r2SCAN run on RuThSi2 [Cmcm, orthorhombic] finished: cell volume per atom = 18.7 A^3/atom
HSE06 run on ScBiBa2O6 [Fm-3m, cubic] finished: cell volume per atom = 14.6 A^3/atom
r2SCAN run on HgSrS2 [R-3m, rhombohedral] finished: cell volume per atom = 33.9 A^3/atom
r2SCAN run on Ru4ThCeB4 [F222, orthorhombic] finished: cell volume per atom = 14.8 A^3/atom
r2SCAN run on YRuSi [Pnma] finished: cell volume per atom = 17.9 A^3/atom
r2SCAN run on RuLu2CF2 [Immm, orthorhombic] finished: cell volume per atom = 14.1 A^3/atom
HSE06 run on SbAsO4 [Pnma, orthorhombic] finished: cell volume per atom = 16.6 A^3/atom [observed: SbAsO4 (P21/m): volume 14.65 Å³/atom (diffraction)]
r2SCAN run on BeK2B2O5 [C2, monoclinic] finished: cell volume per atom = 13.4 A^3/atom
r²SCAN+D4 run on AlGeTe3 [P-1, triclinic] finished: cell volume per atom = 33.1 A^3/atom
r2SCAN run on IrSr2H5 [I4mm, tetragonal] finished: cell volume per atom = 13.9 A^3/atom
r2SCAN run on iridium(IV) oxide (IrO2) [P-3m1, trigonal] finished: cell volume per atom = 12.1 A^3/atom [observed: IrO2 (P42/mnm): volume 10.68 Å³/atom (diffraction)]
r2SCAN run on La3Se4 [I-43d] finished: cell volume per atom = 26.9 A^3/atom [observed: volume 26.56 Å³/atom (diffraction)]
r²SCAN+rVV10 run on alpha-bismuth(I) iodide finished: cell volume per atom = 40.3 A^3/atom [observed: volume 39.31 Å³/atom (diffraction)]
r²SCAN+rVV10 run on beta-Zn2BaAs2 [I4/mmm, tetragonal] finished: cell volume per atom = 22.6 A^3/atom [observed: Zn2BaAs2 (Pnma): volume 23.19 Å³/atom (diffraction)]
r2SCAN run on MgNa2Si5O12 [P2/c, monoclinic] finished: cell volume per atom = 10.2 A^3/atom [observed: volume 10.20 Å³/atom (diffraction)]
r²SCAN+rVV10 run on LiSi5 [P-3m1, trigonal] finished: cell volume per atom = 18.9 A^3/atom
LDA run on BiPdSb [I4/mmm, tetragonal] finished: cell volume per atom = 24.0 A^3/atom
r²SCAN+rVV10 run on calcium dibromide (CaBr2) [Pnma, orthorhombic] finished: cell volume per atom = 27.3 A^3/atom [observed: CaBr2 (Pnnm): volume 32.74 Å³/atom (diffraction)]
r2SCAN run on InMgEr [P-62m, hexagonal] finished: cell volume per atom = 24.7 A^3/atom
vdW-DF3-opt2 run on InNaK2P2 [Ibam, orthorhombic] finished: cell volume per atom = 26.8 A^3/atom [observed: volume 27.34 Å³/atom (diffraction)]
r2SCAN run on rutile SnO2 [P42/mnm] finished: cell volume per atom = 12.1 A^3/atom [observed: volume 11.92 Å³/atom (diffraction)]
r2SCAN run on Al5Li2H [R-3m, rhombohedral] finished: cell volume per atom = 14.1 A^3/atom
r2SCAN run on TaMg2N3 [C2/m, monoclinic] finished: cell volume per atom = 10.4 A^3/atom
r2SCAN run on scandium monosulphide (ScS) [P6_3/mmc, hexagonal] finished: cell volume per atom = 17.9 A^3/atom [observed: ScS (Fm-3m): volume 17.23 Å³/atom (diffraction)]